{"compound": "InAlCTe", "space_group": "R3m", "method": "GGA-PBEsol", "theoretical band gap Eg [eV]": 0.5}
{"compound": "V3MoO8", "space_group": "Cm", "method": "HSE06", "theoretical band gap Eg [eV]": 0.0}
{"compound": "ordered Hf0.25Zr0.25Ti0.5O2", "space_group": "P2", "method": "SCAN", "theoretical band gap Eg [eV]": 3.3}
{"compound": "ordered Mg0.5Hg0.5Se", "space_group": "P3m1", "system": "(11-20)-oriented surface, 8.5 Å film", "method": "LDA", "theoretical band gap Eg [eV]": 1.4}
{"compound": "Hg2K", "system": "(110) film, about 9 Å thick, with Ag for the outermost Hg", "method": "r²SCAN", "theoretical band gap Eg [eV]": 0.0}
{"compound": "ZnScInO4", "space_group": "R3m", "system": "(11-20)-oriented surface, 3.4 Å film", "method": "GGA-PBEsol", "theoretical band gap Eg [eV]": 2.4}
{"compound": "silicon(IV) oxide (SiO2)", "space_group": "I41/amd", "system": "(100)-oriented surface, 7.0 Å film", "method": "HSE06@PBE", "theoretical band gap Eg [eV]": 6.4, "observed": "bulk SiO2 (amorphous, fused silica): band gap 9.0 eV (298 K)"}
{"compound": "α-NaFeO2-type potassium bismuth disulfide", "method": "HSE06@PBE", "theoretical band gap Eg [eV]": 2.1, "observed": "band gap 1.55 eV (powder, diffuse reflectance)"}
{"compound": "2H-WSSe", "system": "sheet, 1 layer", "method": "LDA", "theoretical band gap Eg [eV]": 1.8, "observed": "WSSe (P3m1): optical gap 1.9 eV (film, 1 layer, 0 K, photoluminescence)"}
{"compound": "beta-zirconium(II) iodide", "system": "sheet, 1 layer", "method": "HSE06@PBE", "theoretical band gap Eg [eV]": 0.9, "observed": "bulk ZrI2 (β (WTe2 type), Pmn21): band gap 0.1 eV (approximate, electrical)"}
{"compound": "BiSn3Ni3", "space_group": "Cm", "system": "(010)-oriented surface, 10.2 Å film", "method": "r²SCAN", "theoretical band gap Eg [eV]": 0.0}
{"compound": "BAlN2", "space_group": "Pmn21", "system": "(100) surface, 4.2 Å film", "method": "PBE0@PBE", "theoretical band gap Eg [eV]": 4.2}
{"compound": "PtCuSn2", "space_group": "Pnnm", "system": "(010) surface, 3.6 Å film", "method": "GGA-PBE", "theoretical band gap Eg [eV]": 0.0}
{"compound": "lanthanum tritelluride (LaTe3)", "space_group": "Cmcm", "system": "sheet, 1 layer", "method": "LDA (VWN)", "theoretical band gap Eg [eV]": 0.0, "observed": "bulk LaTe3 (Cmcm): band gap 0 eV (a metal, no gap)"}
{"compound": "GeSb2Se2Te2", "space_group": "R3m", "method": "HSE03", "theoretical band gap Eg [eV]": 0.5}
{"compound": "SiMoN2H4", "space_group": "Amm2", "system": "sheet, 2 layers", "method": "LDA", "theoretical band gap Eg [eV]": 1.6}